How well do first-principles methods describe C7H10OS4Si (P-1)?

### Volume
| source | value | notes |
|---|---|---|
| r²SCAN+rVV10 | 11.87 Å³/atom | calculated |
| lab | 12.59 Å³/atom | 296 K, diffraction |